First-principles data

(100) tetragonal KHF₂ surface, slab thickness = 5.5 Å by DFT (PBE) => EA 0.8 eV
ZnSiN2 (R3m) by HSE06@PBE => calculated energy band gap 2.1 eV
Bi3SbPO4Cl (Cm) by MACE-MPA-0 (machine-learned potential) => isotropic shear modulus μ (Hill approximation) 16.21 GPa, Hill-averaged Young's modulus 41.65 GPa, ω_max(Γ) of the simulation cell 536.5 cm^-1
NbPS (Immm, no. 71) by DFT (PBE) => V/N 16 Å³/atom [experimental value: volume 16.08 Å³/atom (diffraction)]
AlCuNi (P3m1, no. 156) by SCAN => calculated energy band gap 0.0 eV
NiTeSe (P3m1), (11-20) surface, 7.4 Å film by DFT (PBE) => mean density of states in a window of roughly ±0.2 eV centred on EF 0.641 states/eV per atom
Mg₂Sr (P6₃/mmc, no. 194), neutral oxygen interstitial (Oᵢ), 36-atom simulation cell, Mg-rich chemical potentials by r2SCAN meta-GGA => defect formation enthalpy ΔHf -4.9 eV
Ga₅As₄Sb (Cm, no. 8), arsenic-site phosphorus (PAs) (site 3 of 4), on 1 of 12 sublattice sites by PBE+D3 => calculated widest DOS gap near the Fermi level EF 0.385 eV, calculated ε(lowest unoccupied) − ε(highest occupied) 0.385 eV
AuIn (P4/mmm) by PET-OMAD-S (machine-learned potential) => V/N 20 Å³/atom
(010) B₂NAs surface (C2/m, no. 12), slab thickness = 6.5 Å by r²SCAN+rVV10 => ionization energy 5.2 eV
(100) ZrTiO₄ surface (P4̄2₁m, no. 113), slab thickness = 4.8 Å by PET-OMat-S (machine-learned potential) => surface energy σ 0.7 J m-2
NbTaLi₂O₆ (R3, no. 146), neutral niobium-site vacancy (VNb), calculated in a cell of 40 atoms by DFT (PBE) => calculated widest DOS gap near the Fermi level EF 2.159 eV, calculated ε(lowest unoccupied) − ε(highest occupied) 0.000 eV
Ti (Fm-3m), (001) surface, 10.3 Å film by DFT (PBE) => mean density of states in a window of roughly ±0.2 eV centred on EF 1.978 states/eV per atom
AlMo₄Mg (C2/m, no. 12) by DFT (PBE) => mean density of states in a window of roughly ±0.4 eV centred on EF 0.738 states/eV per atom
AlCuAg (Imm2, no. 44) by PET-MAD-S 1.6 (machine-learned potential) (remark: doubtful) => isotropic shear modulus μ (Hill approximation) 42.46 GPa, Hill-averaged Young's modulus 112.6 GPa, ν (Hill average) 0.326, longitudinal sound velocity vl (polycrystalline) 4.634 km s⁻¹, polycrystalline transverse sound velocity 2.353 km s⁻¹, Debye temperature from elastic constants 323.3 K
Ga4AlAsP2Sb2 (Cm) by DFT-LDA => directionally averaged hole effective mass (harmonic mean) 0.131 mₑ, formation energy referenced to the Cm phases of Ga₄AlAs₃Sb₂ and Ga₄AlP₃Sb₂ 3.059 meV/atom
HfSSe, neutral antisite selenium on the sulfur sublattice (SeS) in a sheet, calculated in a cell of 36 atoms by SCAN => EA 5.2 eV
Zr₂CN (P4/mmm, no. 123), neutral zirconium-site vacancy (VZr) (next to 2 C and 4 N), calculated in a cell of 32 atoms by r2SCAN meta-GGA => mean density of states in a window of roughly ±0.4 eV centred on EF 0.187 states/eV per atom
(101) AuZr₂ surface (I4/mmm, no. 139), slab thickness = 15.7 Å by DFT (PBEsol) => mean density of states in a window of roughly ±0.2 eV centred on EF 0.721 states/eV per atom
WTaTeS₃, 2D sheet by LDA+SOC (remark: doubtful) => workfunction 5.3 eV
Al₃Ga₂ScN₆ (Cm, no. 8) by DFT (PBE) (remark: doubtful: it includes the strain energy of another functional's geometry) => formation energy referenced to the R3m phases of GaAlN₂ and ScAlN₂ 13.78 meV/atom
(010) Zn₃MgO₄ surface (Amm2, no. 38), slab thickness = 7.9 Å by DFT-LDA (remark: doubtful: it includes the strain energy of another functional's geometry) => surface energy σ 2.9 J m-2
ε-MoO₃, oxygen-site fluorine (FO) (site 2 of 3), dopant: F, 16.7% by r²SCAN+rVV10 => calculated ε(lowest unoccupied) − ε(highest occupied) 0.000 eV
Ti2InN3 (P-3m1) by SevenNet-0 (machine-learned potential) => C44 108.1 GPa